Simulation summary

DFT (LDA) gives the (111) face of actinium hydride AcH2 (Fm-3m, #225) (10.1 Å film) (remark: doubtful: it includes the strain energy of another functional's geometry) a γ_surf of 0.72 J m⁻².
BLYP predicts that Mo (111) (Im-3m, #229) (9.9 Å film) (remark: doubtful: it includes the strain energy of another functional's geometry) has a γ_surf of 2.35 J m⁻². In the lab, Mo (Im-3m) shows a mean surface energy of 3 J/m².
DFT (PBE) gives the (100) surface of Ni2AlAs (Pmn21) (10.6 Å film) a γ_surf of 1.42 J m⁻².
DFT (PBE) predicts that the (10-10) face of PdNi intermetallic (R-3m, #166) (4.7 Å film) has a γ_surf of 1.64 J m⁻².